| Formula | Symmetry | Case | Functional | V/N [Å³ per atom] | expt. |
|---|---|---|---|---|---|
| gallium(III) sulfide (Ga2S3) | Cmc21 | - | r2SCAN+rVV10 | 21.6 | Ga2S3 (Cc): volume = 21.34 Å³/atom (294 K, diffraction) |
| TiGe2O6 | P42/mnm | - | r2SCAN+U | 9.7 | - |
| As4Ba3Fe4P2Zn2 | I-4m2 | - | r2SCAN meta-GGA | 21.3 | - |
| Bi2CuO6Y | P2/m | non-spin-polarized | r2SCAN+rVV10 | 13.7 | - |
| K2Na2VMo3O12 | Fmmm | - | r2SCAN meta-GGA | 11.5 | - |
| Ag3NbNiO5 | P-1 | - | r2SCAN+U | 13.4 | - |
| AcFeO6SrTa | P-1 | - | r2SCAN+U | 13.3 | - |
| VAsO5 | P1 | - | r2SCAN meta-GGA | 15.1 | VAsO5 (P21/c): volume = 11.92 Å³/atom (298 K, diffraction) |
| GaHf3N5 | C2/m | - | r2SCAN meta-GGA | 12.6 | - |
| Fe3IrY2 | R-3m | - | r2SCAN meta-GGA | 17.1 | - |
| B2S2Te | P-1 | - | r2SCAN+rVV10 | 19.5 | - |
| SnSr2Tl2Zn | P3m1 | - | r2SCAN meta-GGA | 29.3 | - |
| Al2GeS | I-42d | - | HSEsol | 21.5 | - |
| Ba3RuP3 | P-1 | - | r2SCAN meta-GGA | 28.6 | - |
| Cs2S3Ti | Cmcm | - | rev-vdW-DF2 | 30.6 | - |
| BaGe2NbN5 | P63mc | - | r2SCAN meta-GGA | 13.6 | - |
| CaCu5-type Cu5Y | - | - | r2SCAN meta-GGA | 14.5 | volume = 14.81 Å³/atom (diffraction) |
| O6RhWY | P21/c | - | r2SCAN+rVV10 | 11.7 | - |
| CuFe3Ni2Si12 | P4/mmm | - | r2SCAN meta-GGA | 12.9 | - |
| Mg3PSb | Ibca | - | r2SCAN+rVV10 | 25.2 | - |
| MgMoO6Pt | P42nm | - | r2SCAN meta-GGA | 10.9 | - |
| AsBiS3 | Pmc21 | - | r2SCAN+rVV10 | 23.7 | - |
| Ca4HfAs4 | C2/c | - | r2SCAN meta-GGA | 23.8 | - |
| O4WZr | P2/c | - | r2SCAN meta-GGA | 12.0 | - |
| Li6Mn2N2OS | P-1 | - | r2SCAN meta-GGA | 11.6 | - |
| B3Ni5 | C2/m | - | r2SCAN meta-GGA | 8.5 | - |
| BiFr5H2 | I4/mcm | - | r2SCAN+rVV10 | 44.0 | - |
| MgPbRb6S12Sc4 | P-1 | - | HSE06 hybrid DFT | 24.8 | - |
| CuGdO2 | R-3m | - | r2SCAN meta-GGA | 16.0 | - |
| magnesium tellurite (MgTeO3) | Pbca | - | r2SCAN+rVV10 | 14.2 | - |
| O5V4 | I4/m | - | r2SCAN meta-GGA | 10.0 | - |
| CuO3Ru | Cmmm | - | r2SCAN meta-GGA | 10.9 | - |